Calculated properties

[PET-OMat-S (machine-learned potential)] monoclinic ordered KInS1.5Te0.5 [No. 5], -1% biaxial strain in the (010) plane: total energy per atom referenced to zero strain = 0.727 meV atom⁻¹, avg. in-plane stress (+ = tension) = -0.365 GPa
[HSE06+D3(BJ)] monoclinic VB2F8 [No. 12] (remark: doubtful: the cells may be in different spin or electronic states, so their differences needn't come from the stated change): calculated E_gap = 5.10 eV
[GGA-PBEsol] WN [C2/m]: DOS near EF (about ±0.2 eV) = 0.201 states/eV per atom, average electron speed at the Fermi level = 5.868 10⁵ m/s, ΔE relative to P63mc = 127.4 meV atom⁻¹
[HSEsol] rhombohedral Ga4Y3N7 (gallium yttrium nitride) [No. 160]: electron effective mass = 0.34 mₑ
[MS-B86bl] orthorhombic Zr2Al3 intermetallic [No. 43], -3% biaxial strain in the (001) plane, other dimensions held: reflectance (589 nm) = 51.35 %, refractive index n (λ = 589 nm) = 3.571, extinction coefficient k at 589 nm = 2.910, refractive index n (λ = 193 nm) = 1.655, extinction coefficient k at 193 nm = 2.734
[GGA-PBEsol] cubic Ag3TlZrS4 (silver thallium zirconium sulfide) [No. 215], on the lattice of Ag3TlTiS4: electron effective mass = 0.57 mₑ
[HSE06] cubic perovskite SrFeO3 [Pm-3m], spins 120° spiral: magnetization M = 0.00 μ_B/atom; vs experiment: SrFeO3 (Pm-3m): saturation moment per atom 0.7 μB (in a saturating field, 4 K, pulsed-field magnetization along [111])
[MACE-MPA-0 (machine-learned potential)] In2RuAlO6 [R-3]: Hill shear modulus = 60.92 GPa, VRH Young's modulus = 161.0 GPa, elastic modulus C11 = 290.9 GPa, elastic modulus C12 = 154.1 GPa, elastic modulus C13 = 90.56 GPa, elastic modulus C33 = 173.4 GPa
[PBEsol+DMFT] cubic Ni2SiSe4 [No. 227]: long-time d-shell moment in the paramagnet (maximum over sites) = 0.336 μB, largest equal-time local magnetic moment of any d shell = 1.062 μB, mass enhancement m*/m = 1.652
[GGA-PBEsol] orthorhombic TiCuGa2 intermetallic [No. 63], on the lattice of ScCuGa2: DOS near EF (about ±0.2 eV) = 0.709 states/eV per atom, Hill shear modulus = 38.00 GPa, VRH Young's modulus = 99.70 GPa, isotropic Poisson ratio (VRH) = 0.312, isotropic aggregate VP = 4.560 km s⁻¹, polycrystalline shear wave velocity = 2.385 km s⁻¹
[HSE06] tetragonal AgCu2SbSe4 [No. 121] (remark: doubtful): calculated direct gap Eg,dir = 0.442 eV
[r²SCAN] Sr2RuFeO6 [C2/m]: V/N = 12.1 Å3/atom
[r²SCAN] monoclinic MnCoNiAu6 intermetallic [No. 8]: magnetization M = 0.75 μ_B/atom
[r²SCAN] W3Al [P4/mmm]: formation energy per atom = 0.12 eV/atom
[r²SCAN] VFeNi4 [Cmmm], on the lattice of VFePd4: DOS near EF (about ±0.4 eV) = 1.243 states/eV per atom, electron spin polarization in an energy window around EF = 14.08 %, largest on-site spin moment = 3.374 μB
[MACE-MPA-0 (machine-learned potential)] hexagonal AgMnS2 (silver manganese sulfide) [No. 194]: lowest zone-centre optic mode frequency (negative when imaginary) = 33.48 1/cm
[LDA] RuO2 [P42/mnm], +3% shear strain between [110] and [001]: DOS near EF (about ±0.2 eV) = 0.572 states/eV per atom, total energy per atom referenced to zero strain = 3.324 meV atom⁻¹, shear stress component = 3.534 GPa
[r²SCAN] monoclinic Ba2Ru3O8 (barium ruthenium oxide) [No. 12]: V/N = 14.8 Å3/atom
[PBEsol+DMFT] tetragonal Mn2FeAl3 intermetallic [No. 123], +2% biaxial strain in the (001) plane: long-time d-shell moment in the paramagnet (maximum over sites) = 2.190 μB, largest equal-time local magnetic moment of any d shell = 2.702 μB
[HSE12] NiAs-type NbS [P63/mmc], -3% uniaxial strain along [1-100]: DOS near EF (about ±0.2 eV) = 0.491 states/eV per atom, average electron speed at the Fermi level = 7.313 10⁵ m/s, total energy per atom referenced to zero strain = 8.581 meV atom⁻¹, uniaxial tensile stress (negative in compression) = -6.153 GPa
[r²SCAN] tetragonal ScPt5Sb (scandium platinum antimonide) [No. 123], +2.4% uniaxial strain along [100]: DOS near EF (about ±0.2 eV) = 0.146 states/eV per atom, total energy per atom referenced to zero strain = 4.786 meV atom⁻¹, uniaxial tensile stress (negative in compression) = 3.809 GPa
[LDA+SOC] orthorhombic MgRuIn intermetallic [No. 38], -3.6% biaxial strain in the (001) plane (remark: doubtful: the average over energy may be far from the value at the Fermi level itself, and can even change the other way): DOS near EF (about ±0.2 eV) = 0.485 states/eV per atom
[AM05] PdInF6 [P-1], +1.2% uniaxial strain along [100] (remark: doubtful: the average over energy may be far from the value at the Fermi level itself, and can even change the other way): DOS near EF (about ±0.2 eV) = 0.600 states/eV per atom
[GGA-PBEsol] tetragonal Fe6CoSi (iron cobalt silicide) [No. 123], +1.5% biaxial strain in the (110) plane, other dimensions held: calculated E_gap = 0.00 eV